DFT results

| crystal | theory | formation energy [eV/atom] | lab value |
|---|---|---|---|
| Na3As-type trisodium antimonide | BLYP | -0.54 | formation enthalpy = -200 kJ/mol (298 K, thermochemical tables) |